DFT results

Task: estimate the SG4 result for rhombohedral PbZnTe₂ (lead zinc telluride) (R3m) (+2% biaxial (0001) strain at constant perpendicular cell length).
Answer: theoretical bandgap 0.48 eV

Q: What does M06-2X give for GaAl7P2As6 (Pm) (+2% biaxial strain in the (100) plane, other dimensions held)?
A: The theoretical bandgap is 4.13 eV.

Task: estimate the LAK result for ZrAgF6 (Fm-3m).
Answer: theoretical bandgap 0.00 eV

Q: What does r2SCAN meta-GGA give for Nb4MnRu (Pmmn)?
A: The theoretical bandgap is 0.00 eV.

Q: What does LAK give for Al3B2Sb5 (I-4m2) (-3% biaxial strain in the (001) plane)?
A: The theoretical bandgap is 0.62 eV.

Q: What does DFT (PBEsol) give for hexagonal La-Pd-Ni-Bi compound La₂PdNiBi₂ (P6̄m2) (constrained to the La₂PdNiSb₂ lattice)?
A: The theoretical bandgap is 0.00 eV.

Task: estimate the HSE06 hybrid DFT result for tetragonal LuInAl₂O₆ (lutetium indium aluminum oxide) (P4/mmm).
Answer: theoretical bandgap 0.98 eV

Task: estimate the r2SCAN meta-GGA result for trigonal YLuN₂ (yttrium lutetium nitride) (P3̄m1) ((0001) in-plane biaxial strain of -1.2%).
Answer: theoretical bandgap 0.32 eV

Q: What does r2SCAN meta-GGA give for Mg2BeCd3S6 (P3m1)?
A: The theoretical bandgap is 2.04 eV.

Task: estimate the DFT-LDA result for trigonal VNb₂S₃Se₃ (P3m1) (constrained to the TaNb₂S₃Se₃ lattice).
Answer: theoretical bandgap 0.00 eV

Q: What does HSEsol give for tetragonal PbCrF₆ (lead chromium fluoride) (I4/m)?
A: The theoretical bandgap is 2.69 eV.

Task: estimate the HISS result for tetragonal carbon disulfide (P4₂/mnm).
Answer: theoretical bandgap 4.43 eV

Task: estimate the vdW-DF2 result for tetragonal niobium digermanide (I4/mmm).
Answer: theoretical bandgap 0.00 eV
In experiments on NbGe2 (P6222), the band gap is 0 eV (a metal, no gap).

Q: What does r2SCAN meta-GGA give for monoclinic Pt₂Hg₃Se₂Te₃ (C2/m)?
A: The theoretical bandgap is 0.00 eV.

Q: What does DFT (PBEsol) give for orthorhombic Sr₂Ni₃O₅ (strontium nickel oxide) (Cmmm)?
A: The theoretical bandgap is 0.00 eV.

Q: What does SCAN give for hexagonal MgPbSSe (P6̄m2) (+1.6% biaxial (0001) strain at constant perpendicular cell length)?
A: The theoretical bandgap is 1.10 eV.

Task: estimate the PBEsol+U result for tetragonal Sr₂Ti₂Sb₂OF₂ (I4/mmm).
Answer: theoretical bandgap 0.00 eV

Q: What does revTPSS give for trigonal Ba₂Sc₃GaO₈ (barium scandium gallium oxide) (P3) (constrained to the Ba₂Al₃GaO₈ lattice)?
A: The theoretical bandgap is 3.49 eV.

Task: estimate the WC result for rhombohedral Au-Ag compound AuAg₆ (R3̄m) (at 10 GPa).
Answer: theoretical bandgap 0.00 eV

Task: estimate the r2SCAN meta-GGA result for Mg2CdZn2Te5 (I-4m2).
Answer: theoretical bandgap 1.89 eV

Task: estimate the DD-r2SCANH result for monoclinic Mg₂PbZnTe₄ (magnesium lead zinc telluride) (Pm).
Answer: theoretical bandgap 1.47 eV

Q: What does HSE06 hybrid DFT give for monoclinic Ge₃Si₄C₃ (Cm) ((100) in-plane biaxial strain of +0.5%)?
A: The theoretical bandgap is 0.00 eV.

Q: What does HSE06+D3(BJ) give for triclinic C₄N₅O₃ (P1̄) (at 4.5 GPa)?
A: The theoretical bandgap is 0.00 eV.

Task: estimate the TM result for tetragonal YRh₂B₂C (I4/mmm).
Answer: theoretical bandgap 0.00 eV

Task: estimate the DD-RSH-CAM result for CdZn6Se7 (R3m) (-0.75% biaxial strain in the (0001) plane).
Answer: theoretical bandgap 2.20 eV

Task: estimate the HISS result for trigonal WRe₂S₂Se₂Te₂ (P3m1).
Answer: theoretical bandgap 0.00 eV

Task: estimate the r2SCAN meta-GGA result for tetragonal Ti-Cu compound Ti₂Cu₃ (I4/mmm) ((001) in-plane biaxial strain of -1%).
Answer: theoretical bandgap 0.00 eV

Task: estimate the rVV10 result for Ge2H6Zn (P21/c).
Answer: theoretical bandgap 2.35 eV

Q: What does HSE06 hybrid DFT give for Ni5Cu7 (Cmmm)?
A: The theoretical bandgap is 0.00 eV.

Q: What does GW (G0W0@r2SCAN) give for orthorhombic Ge₄SeTe₃ (Pmc2₁) ((001) in-plane biaxial strain of +1.5%)?
A: The theoretical bandgap is 0.67 eV.

Q: What does HSE12 give for orthorhombic Ru-Ni-Ag compound Ru₂Ni₃Ag₃ (Pmm2)?
A: The theoretical bandgap is 0.00 eV.

Task: estimate the r2SCAN+SOC result for rhombohedral Rb₃K₂AgSb₂ (rubidium potassium silver antimonide) (R3̄m).
Answer: theoretical bandgap 1.11 eV